Simulation summary

As measured, BaSnO3 (Pm-3m) at ambient pressure has a bulk modulus of 145.8 GPa (polycrystal, 95% dense, ultrasonic pulse-echo). With GGA-PBE, we obtain for cubic BaSnO<sub>3</sub> in Pm-3m, No. 221 (at 5 GPa) a bulk modulus B<sub>0</sub> of 162 GPa.
With GGA-PBEsol, we obtain for O3-NaRhO2 in R-3m a bulk modulus B<sub>0</sub> of 129 GPa.
Calculations on RhCuAg<sub>2</sub> in P4/mmm, No. 123 with PET-OMat-S (machine-learned potential) yield a bulk modulus B<sub>0</sub> of 129 GPa.
Calculations on BSb in F-43m with PET-OMAD-S (machine-learned potential) yield a bulk modulus B<sub>0</sub> of 99 GPa.
With PET-MAD-S 1.6 (machine-learned potential), we obtain for MgAl2Se4 in Fd-3m a bulk modulus B<sub>0</sub> of 70 GPa.
Calculations on LiSbTe2 in R-3m with LDA yield a bulk modulus B<sub>0</sub> of 39 GPa.
Calculations on B2 PtAl in Pm-3m with GGA-PBEsol yield a bulk modulus B<sub>0</sub> of 202 GPa.
With r²SCAN, we obtain for LiAuGe in P6<sub>3</sub>/mmc, No. 194 a bulk modulus B<sub>0</sub> of 74 GPa.
As measured, unstrained MgO (B1 halite (rocksalt), Fm-3m) has a bulk modulus of 159.6 GPa (single crystal, single-crystal synchrotron XRD in diamond-anvil cell). Calculations on MgO (-2.4% biaxial strain in the (111) plane) with GGA-PBEsol yield a bulk modulus B<sub>0</sub> of 185 GPa.
Calculations on ScAlN2 in R3m with PET-OMAD-S (machine-learned potential) yield a bulk modulus B<sub>0</sub> of 163 GPa.
When SiC (zinc blende (3C, beta), F-43m) at ambient pressure is measured, the bulk modulus is 225 GPa (quoted earlier experiment). With GGA-PBE, we obtain for 3C-SiC in F-43m, No. 216 (at 4 GPa) a bulk modulus B<sub>0</sub> of 228 GPa.
With PET-OMAD-S (machine-learned potential), we obtain for LuBi<sub>2</sub>O<sub>4</sub>Cl in P4/mmm, No. 123 a bulk modulus B<sub>0</sub> of 72 GPa.